Calculated properties

PBEsol run on Y2Ni2Zn (Immm) finished: cell volume per atom = 17.7 A^3/atom
r2SCAN run on Pb7S5Se2 (C2/m), biaxially strained by +3% in the (001) plane finished: cell volume per atom = 28.4 A^3/atom
PET-OMat-S (machine-learned potential) run on ordered Sr0.5Ca0.5P2 (C2), P = 2 GPa (remark: doubtful: it relaxed to a cell whose proportions differ from the given one's by over 8%) finished: cell volume per atom = 21.4 A^3/atom
MACE-MPA-0 (machine-learned potential) run on ordered Cd0.75Zn0.25S (R-3m), P = 8 GPa finished: cell volume per atom = 18.1 A^3/atom
TPSS run on YbPt3B2 (P6/mmm) finished: cell volume per atom = 13.8 A^3/atom
SevenNet-l3i5 (machine-learned potential) run on NbCr3Al2C2 (P3m1) finished: cell volume per atom = 12.2 A^3/atom
MACE-MPA-0 (machine-learned potential) run on TaNbNiAl5 (Pmm2) finished: cell volume per atom = 15.3 A^3/atom
MEAM (force field) run on Rh (Fm-3m), +2% biaxial strain in the (110) plane finished: cell volume per atom = 14.1 A^3/atom [observed: unstrained Rh (Fm-3m): volume 13.75 Å³/atom (diffraction)]
PBEsol run on NbGe (Immm), +0.75% strain applied along the [100] axis finished: cell volume per atom = 17.3 A^3/atom
r2SCAN+D3(BJ) run on ordered SbGaS0.5Se2.5 (Cm), +0.75% strain applied along the [001] axis finished: cell volume per atom = 24.4 A^3/atom
PBEsol run on Zr2OsCo (R-3m), +3% biaxial strain in the (110) plane (remark: not the ground state) finished: cell volume per atom = 17.0 A^3/atom
MACE-MPA-0 (machine-learned potential) run on BiP (C2/m), P = 0.5 GPa finished: cell volume per atom = 29.5 A^3/atom
PBEsol run on ScAuIn5 (P4/mmm), -2% strain applied along the [001] axis finished: cell volume per atom = 22.8 A^3/atom
PBEsol run on BaV3O8 (C2/m) finished: cell volume per atom = 15.0 A^3/atom
r2SCAN run on ordered InAs0.875Sb0.125 (P-4m2), biaxially strained by +3.6% in the (001) plane finished: cell volume per atom = 30.2 A^3/atom
r2SCAN run on LiSnH (P2_1/m) finished: cell volume per atom = 17.3 A^3/atom
r2SCAN run on TiVPd4 (C2/m) finished: cell volume per atom = 14.6 A^3/atom
r2SCAN+rVV10 run on ordered PbSn3Se3.5S0.5 (Cm), biaxially strained by -2% in the (010) plane finished: cell volume per atom = 26.2 A^3/atom
optPBE-vdW run on Ba2WAlO6 (Fm-3m) finished: cell volume per atom = 12.8 A^3/atom
HSE06 run on Sc5Sb4Te (I4/m) finished: cell volume per atom = 25.2 A^3/atom
r2SCAN run on NaAu3TiTe4 (P-43m) finished: cell volume per atom = 30.2 A^3/atom
PBEsol run on ordered Mg0.25Cd0.75Te (I-42m), biaxially strained by -1.5% in the (110) plane finished: cell volume per atom = 33.5 A^3/atom
PBEsol run on Hf5Si2N3 (R-3m) finished: cell volume per atom = 13.9 A^3/atom
rVV10 run on C13H12Cl2N2OZn (P-1) (remark: doubtful: the cell isn't fully relaxed) finished: cell volume per atom = 11.1 A^3/atom [observed: volume 11.85 Å³/atom (293 K, diffraction)]
PBEsol run on BeTe (F-43m), biaxially strained by +1.6% in the (111) plane finished: cell volume per atom = 22.6 A^3/atom
SevenNet-l3i5 (machine-learned potential) run on Ti4BC (Imma), P = 16 GPa finished: cell volume per atom = 12.2 A^3/atom
r2SCAN run on Y5Cu4Ga (P4/mmm), P = 2 GPa finished: cell volume per atom = 20.6 A^3/atom
HSE06 run on La2Zn5Ga3 (P-4m2) finished: cell volume per atom = 20.0 A^3/atom
LDA run on Rb2KNb3O9 (P3m1), at 3 GPa finished: cell volume per atom = 12.5 A^3/atom
PBEsol run on La2Pt8P (Amm2), +2.4% strain applied along the [100] axis finished: cell volume per atom = 18.3 A^3/atom
SOGGA run on CuGa3 (P4_2/mnm) finished: cell volume per atom = 16.7 A^3/atom
PET-OMat-S (machine-learned potential) run on Sc2Co3In (P6_3/mmc) (remark: doubtful: it relaxed to a cell whose proportions differ from the given one's by over 8%) finished: cell volume per atom = 15.7 A^3/atom